* Hg3Zn4Se3Te4 (R3m), (0001) biaxial strain, ε_∥ = +2%, ε_⊥ = 0: DFT-PBEsol strain-induced change in total energy 6.903 meV per atom, average in-plane normal stress (+ tensile, − compressive) 1.966 GPa
* UGeS (I4/mmm): DFT-HSE06 mean atomic volume 20.5 Å^3/atom [expt.: UGeS (P4/nmm): volume = 20.11 Å³/atom (diffraction)]